First-principles data

compound & symmetry & case & method & average volume per atom [Å³ per atom] & measured \\
\hline
Nb2CGe MAX phase & - & - & rSCAN & 14 & - \\
NbZr2HfO8 & #82 & - & MACE-MPA-0 (machine-learned potential) & 12 & - \\
hexagonal boron nitride & - & (0001) biaxial strain, ε = -1.5% & DFT (LDA) & 8 & unstrained BN (P63/mmc): volume 9.04 Å³/atom (diffraction) \\
V2Ti2WC5 & #160 & (0001) biaxial strain, ε = +2.4% & GFN1-xTB (tight binding) & 9 & - \\
SnGeS2Se2 & #6 & +0.8% axial strain in the [001] direction & PET-OMAD-S+D3(BJ) (machine-learned potential) & 21 & - \\
β-Ge3N4 & P63/m & - & DFT-PBE & 13 & - \\
NiCoSi4 & #166 & - & PET-MAD-S 1.6 (machine-learned potential) & 13 & - \\
smithsonite (ZnCO3) & R-3c & -2.4% uniaxial strain along [0001] & DFT-PBEsol & 9 & unstrained ZnCO3 (R-3c): volume 9.39 Å³/atom (diffraction) \\